calcium tungstate(001) (space group I41/a, No. 88), film thickness 5.8 Å by HSE06@PBE → VBM depth below vacuum 8.8 eV
Ga2In2Se3Te (space group Pm, No. 6), 2D sheet, 2L by HSE06@PBE (remark: doubtful) → VBM depth below vacuum 5.6 eV
Sn2GeSi(11-20) (space group R3m, No. 160), 4.2 Å slab, dangling bonds saturated with H by AM05 → VBM depth below vacuum 4.8 eV
NaYF4 (space group R-3m), (11-20) surface, 7.9 Å film by SCAN → VBM depth below vacuum 8.2 eV
zinc fluoride, (001) slab, approx. thickness 8 Å, Hg instead of the outermost Zn by PBEsol → VBM depth below vacuum 6.7 eV
magnesium titanate, 2D sheet by r2SCAN+D3(BJ)-ATM → VBM depth below vacuum 5.4 eV
B3 aluminum phosphide(110), film thickness 13.5 Å by PBEsol+D3 → VBM depth below vacuum 5.6 eV
GaInPSb(11-20) (space group R3m, No. 160), film thickness 6.4 Å by PBE → VBM depth below vacuum 4.9 eV
GST124 (space group R3m, No. 160), 2D sheet, 1 ML by LDA (remark: doubtful) → VBM depth below vacuum 4.8 eV
HfO2 (space group Pca21), (100) surface, 10.5 Å film by PW91 → VBM depth below vacuum 6.9 eV
B1 rubidium bromide(001), film thickness 6.8 Å by LDA → VBM depth below vacuum 5.8 eV
Bi2O2Se (space group I4/mmm), (101) surface, 11.1 Å film by PBE+D3(BJ) → VBM depth below vacuum 4.5 eV [expt.: Bi2O2Se (I4/mmm): ionisation energy = 5.1 eV (n-type, valence band level)]
MoV2O8 (space group Cm, No. 8), 2D sheet, 2L by LDA (remark: doubtful) → VBM depth below vacuum 8.5 eV
AlSb (space group F-43m), (110) surface, 4.4 Å film by r2SCAN+rVV10 → VBM depth below vacuum 5.4 eV [expt.: ionisation energy = 5.22 eV ((110) face)]
Na2BrCl(110) (space group P4/mmm, No. 123), film thickness 11.5 Å by PBE+D3 → VBM depth below vacuum 6.7 eV
TiPBr (space group P3m1), sheet, 2 layers by rVV10 (remark: doubtful) → VBM depth below vacuum 5.3 eV
BiSb3Te6 (space group Pm, No. 6), 2D sheet, 2L by PBEsol+D3(BJ) → VBM depth below vacuum 4.8 eV
GaAlPSb (space group R3m), (11-20) surface, 6.2 Å film by PBE → VBM depth below vacuum 5.0 eV
rhombohedral bismuth(11-20), film thickness 6.9 Å by LDA → VBM depth below vacuum 4.7 eV
chalcopyrite silver gallium sulfide(110), film thickness 4.0 Å by HSE06@PBE → VBM depth below vacuum 7.1 eV
CuPt-ordered In2PAs(11-20), film thickness 8.5 Å by PBE+D3 → VBM depth below vacuum 5.0 eV
wurtzite CdTe (space group P63mc), (10-10) surface, 7.9 Å film by HSE06@PBE → VBM depth below vacuum 5.6 eV [expt.: CdTe (F-43m): ionisation energy = 5.8 eV]
tetragonal zirconia(100), film thickness 7.2 Å by PBE0@PBE → VBM depth below vacuum 7.4 eV
Ga2BaAs2(010) (space group P21/c, No. 14), film thickness 4.9 Å by HSE06@PBE → VBM depth below vacuum 3.7 eV
Hg2MgTe3(100) (space group I-4m2, No. 119), film thickness 6.9 Å by HSE06@PBE → VBM depth below vacuum 5.5 eV
VTaO5(100) (space group Pmn21, No. 31), film thickness 7.5 Å by PBEsol → VBM depth below vacuum 7.0 eV
cubic gallium arsenide(110), film thickness 4.0 Å by SCAN → VBM depth below vacuum 5.4 eV [expt.: ionisation energy = 5.47 eV (single crystal, (110) face, cleaved surface, photoelectric yield spectra)]
ZrHfSr2O6(001) (space group P21/c, No. 14), film thickness 8.8 Å by r2SCAN+rVV10 → VBM depth below vacuum 6.0 eV
SnAg2BaSe4(010) (space group I222, No. 23), film thickness 7.4 Å by PBEsol → VBM depth below vacuum 5.4 eV
wurtzite AlN (space group P63mc), (10-10) surface, 8.1 Å film by PBE+rVV10L → VBM depth below vacuum 5.7 eV [expt.: AlN (P63mc): ionisation energy = 9.5 eV (air-exposed epitaxial film, unchanged after sputter and anneal, synchrotron ARUPS)]
GaInSb2(11-20) (space group P3m1, No. 156), film thickness 9.1 Å by PBE+D3 → VBM depth below vacuum 4.7 eV
magnesium indium selenide (space group R-3m, No. 166), 2D sheet, 1 ML by vdW-DF-cx → VBM depth below vacuum 5.2 eV